## titanium selenide (Ti₂Se) [P4/nmm]
hybrid DFT (HSE06) results
volume: 19 Å³/atom
lab value: Ti2Se (Pnnm): volume = 16.46 Å³/atom (diffraction)

## intermetallic Pt₃Au₂ [P-3m1], (11-20) in-plane biaxial strain of +2%
PET-OMAD-S (machine-learned potential) results
volume: 16 Å³/atom

## GeBiTe₂Se [C2]
r2SCAN+D3(BJ) results
volume: 32 Å³/atom

## indium gallium aluminum nitride (In₃GaAlN₅) [R3m], (10-10) in-plane biaxial strain of +3%
DFT (LDA) results
volume: 14 Å³/atom